[GW (G0W0 from PBE)] Al₆As₂PSb₃ (#157): calculated Eg = 1.05 eV
[DFT-LDA] WGeSi, slab model of the (100) surface, thickness ~8 Å, Ta replacing the outermost Ge atoms: calculated Eg = 0.00 eV
[HSE06@PBE] zinc tin oxide Zn₂SnO₄ (#55), (010) face, film thickness 4.9 Å: calculated Eg = 3.42 eV
[DFT (PBEsol)] MnFe6 (C2/m), (100) surface, 10.1 Å film (remark: doubtful): calculated Eg = 0.00 eV
[hybrid DFT (HSE06)] yttrium scandium aluminum nitride YScAlN₃ (#156), (112̄0) face, film thickness 6.4 Å: calculated Eg = 2.23 eV
[DFT (PBEsol)] ordered Ge₀.₈Si₀.₂(001) surface (#12), slab thickness 16.5 Å, H-passivated: calculated Eg = 0.76 eV; vs observed: bulk Ge0.8Si0.2 (diamond, random alloy, Fd-3m): band gap 0.85 eV (300 K)
[DFT (PBEsol)] indium gallium aluminum oxide In₂GaAlO₆ (#146): calculated Eg = 2.12 eV
[B3LYP] Cu₃VSe₃S (#160) (remark: doubtful: the run may have ended in a false, metastable or unconverged electronic or spin state): calculated Eg = 2.11 eV
[DFT (PBEsol)] ordered Hf₀.₄Ti₀.₆N(001) surface (#71), film thickness 15.3 Å: calculated Eg = 0.00 eV
[HSE06@PBE] ordered Mg₀.₅Zn₀.₅O(112̄0) surface (#156), film thickness 6.6 Å: calculated Eg = 3.91 eV; vs observed: Mg0.5Zn0.5O (alloy): band gap 4.5 eV (film)
[DFT-LDA] titanium selenide TiSe (#62), (100) face, film thickness 9.6 Å: calculated Eg = 0.00 eV
[HSE06@PBE] ordered Cd₀.₂Zn₀.₈O (#8): calculated Eg = 1.92 eV
[GW (G0W0 from PBEsol)] ordered In₀.₅Al₀.₅N (#31): calculated Eg = 1.99 eV; vs observed: In0.5Al0.5N (alloy, wurtzite, P63mc): optical gap 2.56 eV (film, sputtered on sapphire, degenerate n-type 10^20-10^21 cm-3, Burstein-Moss shifted)
[r2SCAN+rVV10] ordered PbS₀.₂₅Se₀.₇₅(110) surface (#123), film thickness 9.1 Å: calculated Eg = 0.93 eV
[DFT (PBE)] NiZnAl₂ intermetallic (#11): calculated Eg = 0.00 eV
[PBE0@PBE] Al4BSb2As3 (Imm2): calculated Eg = 1.46 eV
[DFT (r2SCAN)] BaSrAl₇Ga intermetallic (#8): calculated Eg = 0.00 eV
[DFT (PBEsol)] GeSi₂C₂Sn(112̄0) surface (#156), film thickness 3.5 Å: calculated Eg = 0.58 eV
[rVV10] TiS3 (P21/m), sheet, 2 layers: calculated Eg = 0.33 eV; vs observed: bulk TiS3 (P21/m): band gap 1.3 eV
[DFT-LDA] tetradymite-type Sb₂SeTe₂, 2D form, N = 3 layers: calculated Eg = 0.25 eV; vs observed: bulk Sb2SeTe2 (R-3m): band gap 0.34 eV (296 K, optical transmission)
[HSE06@PBE] BiSbS₂I₂ (#26), 2D form, 1 ML: calculated Eg = 2.44 eV
[DFT (PBEsol)] GeSe, 2D form: calculated Eg = 0.89 eV
[PBE+D3] Si2GeSn (R3m), (11-20) surface, 6.2 Å film, hydrogen-capped: calculated Eg = 1.62 eV
[hybrid DFT (HSE06)] indium telluride In₂Te₅ (#87): calculated Eg = 1.43 eV
[DFT (r2SCAN)] tantalum titanium carbide Ta₂TiC₃ (#164), (101̄0) face, film thickness 10.8 Å: calculated Eg = 0.00 eV
[revPBE] magnesium zinc oxide Mg₄Zn₃O₇ (#12), (100) face, film thickness 9.5 Å: calculated Eg = 1.63 eV
[r2SCAN+D3(BJ)] ordered SnSe₁.₂₅S₀.₇₅ (#8), 2D form, N = 3 layers: calculated Eg = 1.06 eV
[HSE06@PBE] matlockite-type BaFCl(100) surface, film thickness 11.1 Å: calculated Eg = 6.19 eV
[rVV10] calcium hafnium silicide CaHfSi₂ (#38), (010) face, film thickness 6.0 Å: calculated Eg = 0.00 eV
[PBEsol+D3(BJ)] silver indium bismuth oxide Ag₃In₂BiO₆ (#12), (010) face, film thickness 10.2 Å: calculated Eg = 1.61 eV
[HSE06@PBE] Ga₂Al₂GeO₈ (#12): calculated Eg = 4.94 eV
[PBE+D3(BJ)] NaTl-type LiZn(111) surface (#227), film thickness 10.7 Å: calculated Eg = 0.00 eV